Calculated properties

crystal  symmetry  system  theory  remark  result  expt.
rock-salt RbBr  Fm-3m  at 1 GPa  MACE-MPA-0+D3(BJ) (machine-learned potential)  -  volume 37.7 Å³ per atom  RbBr (Fm-3m) at ambient pressure: volume = 40.65 Å³/atom (diffraction)
rutile SnO2  -  -  PET-OMat-S (machine-learned potential)  without LO-TO splitting  top optical phonon 703 cm⁻¹  highest zone-centre phonon = 773 cm⁻¹ (rutile (cassiterite), Raman)
PtCoRuSi6  P3m1  -  PET-OMat-S (machine-learned potential)  -  energy of formation -0.40 eV per atom  -
In4SSe5  -  ultrathin sheet  rVV10  -  ionization potential 6.20 eV  -
CoNi3Si4  Pm  -  r2SCAN  -  density of states within about 0.2 eV of the Fermi level 0.247 states/eV per atom  -
BaCaYBiO6  F-43m  on the lattice of BaCaYNbO6  PBE  -  calculated smallest direct gap 2.623 eV  -
GeSiO4  I-4m2  -  HSE06  -  calculated band gap 5.29 eV  -
EuSnN2  P3m1  -  PBE  doubtful  density of states within about 0.2 eV of the Fermi level 1.098 states/eV per atom; spin polarisation near the Fermi level 89.11 %  -
TaSbS5  I4mm  -  MACE-MPA-0 (machine-learned potential)  -  volume 35.5 Å³ per atom  -
PbAl3Pd4  R3  -  r2SCAN  -  volume 16.0 Å³ per atom  -
BiAs  R3m  -  r2SCAN  -  volume 28.7 Å³ per atom  -
Sn6CO  P312  -  PBEsol  -  energy of formation 0.22 eV per atom  -
dhcp Pd  P6_3/mmc  -  GFN1-xTB (tight binding)  without LO-TO splitting  top optical phonon 188 cm⁻¹  -
HfAl2BaO6  I-42m  -  MACE-MPA-0 (machine-learned potential)  -  lowest optical phonon at the zone centre (negative if imaginary) -217.6 cm⁻¹  -
Pd2BaP2  P4/mmm  -  vdW-DF-C09  doubtful  density of states within about 0.2 eV of the Fermi level 0.355 states/eV per atom  -
HfAl2SrO6  Imm2  +1% biaxial strain in the (100) plane  PBE  -  energy relative to the unstrained cell 2.254 meV/atom; mean in-plane stress, positive in tension 3.643 GPa  -
NbBGe2  R3m  -  LDA  -  density of states within about 0.2 eV of the Fermi level 0.339 states/eV per atom; mean Fermi velocity 6.428 10⁵ m/s  -
WMoTe4  P-6m2  -  optB88-vdW  -  volume 27.4 Å³ per atom  -
SnSi4Ge5  R3m  -  PET-OMAD-S (machine-learned potential)  -  energy of formation 0.05 eV per atom  -
Sb3Ga2P4As  R3m  -  LDA  doubtful: it includes the strain energy of another functional's geometry  energy of formation 0.15 eV per atom  -
In8P7As  Cm  -  MS2  doubtful: it includes the strain energy of another functional's geometry  energy of formation -0.24 eV per atom  -
BiGaNaI  P6_3mc  -  PET-OMAD-S (machine-learned potential)  -  volume 41.5 Å³ per atom  -
CoTiSi4  Amm2  -  PBE  -  density of states within about 0.2 eV of the Fermi level 0.545 states/eV per atom  -
La2Si2O7  P2_1/m  -  r2SCAN  without LO-TO splitting  top optical phonon 1026 cm⁻¹  -
ZnFe6Si  P2/m  -1.6% uniaxial strain along [100]  PBE  -  density of states within about 0.2 eV of the Fermi level 0.636 states/eV per atom; spin polarisation near the Fermi level -1.66 %; largest spin moment on one atom 2.465 μB; energy relative to the unstrained cell 2.965 meV/atom; uniaxial stress, positive in tension -4.926 GPa  -
Ta2Se5  Cmmm  at 2 GPa  PBE  -  lattice constant a 5.125 Å; lattice constant b 15.28 Å; lattice constant c 4.975 Å; density 6.453 g/cm³; mean distance to the nearest neighbour 2.499 Å; shortest distance from Ta to its first shell of neighbours 2.463 Å  -
NbNaS2  P6_3/mmc  +3% biaxial strain in the (11-20) plane  PBEsol  -  volume 18.3 Å³ per atom  unstrained NbNaS2 (P63/mmc): volume = 17.81 Å³/atom (diffraction)
HfC  Fm-3m  on the lattice of NbC  PET-OMAD-S (machine-learned potential)  -  shear modulus (Hill average) 208.7 GPa; Young's modulus (Hill average) 528.7 GPa; elastic constant C11 819.4 GPa; elastic constant C12 157.5 GPa; elastic constant C44 151.9 GPa; Poisson's ratio (Hill average) 0.267  unstrained HfC (B1 NaCl, Fm-3m): C12 = 114 GPa (298 K); unstrained HfC (Fm-3m): C11 = 500 GPa, C44 = 180 GPa; unstrained HfC (rock salt, Fm-3m): shear modulus = 179 GPa, Young's modulus = 424 GPa, Poisson's ratio = 0.17
K2CaC2O6  R-3m  -0.5% biaxial strain in the (0001) plane  PBE  doubtful  hole mass (harmonic mean over directions) 2.338 m_e  -
MgSiO3  R3c  -1.5% uniaxial strain along [0001]  rigid-ion Morse (force field)  -  energy relative to the unstrained cell 1.887 meV/atom; uniaxial stress, positive in tension -4.516 GPa  -
GaInPt  F-43m  -  PBEsol  -  energy of formation -0.48 eV per atom  -
YScMgO4  Aem2  at 12 GPa  HSE06  -  calculated band gap 5.37 eV  -